Cd2MnGeO5 (space group P4/nmm)
functional: PBE+U
average volume per atom: 14 A^3/atom

Bi2 Te3 (space group #166)
functional: PBE+D3(BJ)
average volume per atom: 34 A^3/atom
experiment: volume 33.87 Å³/atom (diffraction)

B1 ScN
functional: DFT (PBEsol)
average volume per atom: 11 A^3/atom
experiment: volume 11.46 Å³/atom (diffraction)

Co3 Ni1 Si8 (space group #65), at 4 gigapascals
functional: GFN1-xTB (tight binding)
average volume per atom: 14 A^3/atom

ordered HgS0.5Se0.5 (space group #156), ε_biax = -3.6% in the (0001) plane
functional: Stillinger-Weber (force field)
average volume per atom: 26 A^3/atom

B3 N2 P1 (space group #44)
functional: DFT (PBE)
average volume per atom: 8 A^3/atom

L12 Ni3Pt (space group Pm-3m), +0.75% biaxial strain in the (001) plane
functional: PET-OMat-S (machine-learned potential)
average volume per atom: 12 A^3/atom

Br6 Cs2 Pb1 Zn1 (space group #25), at 1 gigapascals
functional: DFT (LDA)
average volume per atom: 32 A^3/atom

rutile HfO2 (space group #136)
functional: CHGNet 0.3.0 (machine-learned potential)
average volume per atom: 13 A^3/atom
experiment: HfO2 (P21/c): volume 11.53 Å³/atom (diffraction)

Ge2 N4 Si1 (space group #9), ε_biax = +1.2% in the (001) plane
functional: PET-OMAD-S+D3(BJ) (machine-learned potential)
average volume per atom: 11 A^3/atom

ZnS (space group P3m1), +2.4% uniaxial strain along [1-100]
functional: PET-OMat-S (machine-learned potential)
average volume per atom: 20 A^3/atom
experiment: unstrained ZnS (P63mc): volume 19.81 Å³/atom (diffraction)

ordered Sn0.75Si0.25O2 (space group #47), Pmmm atomic arrangement with 0% mixed pairs
functional: MACE-MPA-0+D3(BJ) (machine-learned potential)
average volume per atom: 11 A^3/atom

H2NbSbO6 (space group R-3)
functional: SevenNet-0 (machine-learned potential)
average volume per atom: 9 A^3/atom

Al2 C2 Nb3 Ti1 (space group #156)
functional: DFT (PBEsol)
average volume per atom: 14 A^3/atom

Hg5Se4Te (space group I-4m2)
functional: Stillinger-Weber (force field)
average volume per atom: 29 A^3/atom

Bi1 I4 Li1 (space group #12)
functional: PBE+D3(BJ)
average volume per atom: 36 A^3/atom